At the HSE06 level, TiRuTe in F$\bar{4}$3m, No. 216 shows a computed bandgap of 1.69 eV.
According to MACE-MPA-0 (machine-learned potential), ordered IrPTe$_{0.75}$S$_{0.25}$ in R3, No. 146 (-3% biaxial strain in the (0001) plane) (remark: without LO-TO splitting) has a highest optical phonon frequency at Γ of 375 cm-1.
At the PBEsol level, ordered Mg$_{0.2}$Hg$_{0.8}$Se$_{0.2}$Te$_{0.8}$ in Imm2, No. 44 shows a modulus of rigidity (Hill average) of 13.62 GPa, a Young's modulus E in the Hill approximation of 36.88 GPa, a ν$_{H}$ of 0.354, a polycrystalline longitudinal sound velocity of 2.905 km/s, an isotropic aggregate V$_{S}$ of 1.379 km/s and a Debye temperature from elastic constants of 144.2 K.
At the PBEsol on HSE06 bands + SOC level, rock-salt CdS in Fm$\bar{3}$m, No. 225 (+1% uniaxial strain along [110]) (remark: doubtful: the k-mesh, or the interpolation on it, may be too coarse) shows a spherically averaged electron mobility μ$_{n}$ (300 K) of 190.2 cm²/Vs, an electron mobility μ$_{e}$ in the loading direction at T = 300 K of 203.8 cm²/Vs and a mean electron mobility transverse to the applied stress at 300 K of 183.4 cm²/Vs. As measured, unstrained CdS (P63mc) has an electron mobility of 250 cm²/(V s) (295 K).
At the HSE06 level, ZnTlAlSe$_{3}$Te in P1, No. 1 (-1.5% biaxial strain in the (001) plane) shows a computed smallest direct gap of 1.300 eV, a ΔE vs. the undeformed cell of 2.403 meV/atom and an average of the two in-plane principal stresses (tension taken as positive) of -0.930 GPa.
At the PBEsol level, Mo2AlSb3 in P-4m2 (remark: doubtful: the cell is unstable against strain in DFT) shows an elastic modulus C$_{11}$ of 120.8 GPa, an elastic modulus C$_{12}$ of 181.8 GPa, an elastic modulus C$_{13}$ of 90.08 GPa, an elastic modulus C$_{33}$ of 236.6 GPa and an elastic modulus C$_{44}$ of 82.85 GPa.
According to r2SCAN-L, CoGe₂IrLu in I-4m2 has a formation enthalpy of -0.57 eV per atom.
At the PBEsol level, ordered MgS$_{0.5}$Se$_{0.5}$ in R$\bar{3}$m, No. 166 (-1% biaxial strain in the (0001) plane) shows a mean atomic volume of 18.5 Å^3/atom.
According to HISS, Sr$_{2}$CoZnO$_{2}$Se$_{2}$ in P3m1, No. 156 (remark: not the ground state) has a net magnetization of 0.38 μB per atom.
According to GAM, Mg3V2O8 in Cmce (+0.5% biaxial strain in the (001) plane) has a ΔE vs. the undeformed cell of 0.179 meV/atom and an average of the two in-plane principal stresses (tension taken as positive) of 0.903 GPa.
At the PBEsol level, LuYO$_{3}$ in P2/m, No. 10 shows a formation enthalpy of -3.57 eV per atom.
According to PET-OMAD-S (machine-learned potential), CsCl-type InLa in Pm$\bar{3}$m, No. 221 has a mean atomic volume of 29.3 Å^3/atom.
According to HSE06, ordered Hf$_{0.5}$Zr$_{0.5}$O$_{2}$ in P$\bar{4}$m2, No. 115 (+3% shear strain between [001] and [110]) has a computed bandgap of 5.98 eV.
According to r2SCAN, ZrRhNiIn in F-43m has a computed bandgap of 0.00 eV.
According to PBEsol, ordered InPSTe$_{2.5}$Se$_{0.5}$ in P1, No. 1 has a frequency of the lowest Γ-point optical mode (negative values denote imaginary frequencies) of 26.15 cm-1.
According to PBEsol, ordered NaBa$_{0.5}$Sr$_{0.5}$Sb in P$\bar{4}$m2, No. 115 has a static ε$_{r}$ of 10.7.
According to MACE-MPA-0+D3(BJ) (machine-learned potential), ordered AlSeBr$_{0.25}$Cl$_{0.25}$I$_{0.5}$ in P1, No. 1 has a bulk modulus of 14 GPa.
According to MACE-MPA-0 (machine-learned potential), Na$_{2}$HOCl in P2$_{1}$/m, No. 11 has a mean atomic volume of 15.9 Å^3/atom.
At the PBEsol level, AlBNP in Pmc2$_{1}$, No. 26 (+3% biaxial strain in the (001) plane) shows a mean atomic volume of 12.0 Å^3/atom.
At the PET-OMAD-S (machine-learned potential) level, CaIrZn in Imma, No. 74 (remark: without LO-TO splitting) shows a highest optical phonon frequency at Γ of 251 cm-1.
At the TASK level, In2Al3N5 in R-3m shows a computed bandgap of 3.51 eV.
According to HSE06, Zr3V3N4 in R32 has a formation enthalpy of -1.19 eV per atom.
At the PET-MAD-S 1.6 (machine-learned potential) level, VRuGe in P$\bar{6}$m2, No. 187 shows a frequency of the lowest Γ-point optical mode (negative values denote imaginary frequencies) of 42.90 cm-1.
At the r2SCAN level, Ti2ZnSn in P4/mmm shows a ρ$_{0λ}$ within the basal plane of 10.06 10⁻¹⁶ Ω m² and a c-axis resistivity–mean free path product of 18.52 10⁻¹⁶ Ω m².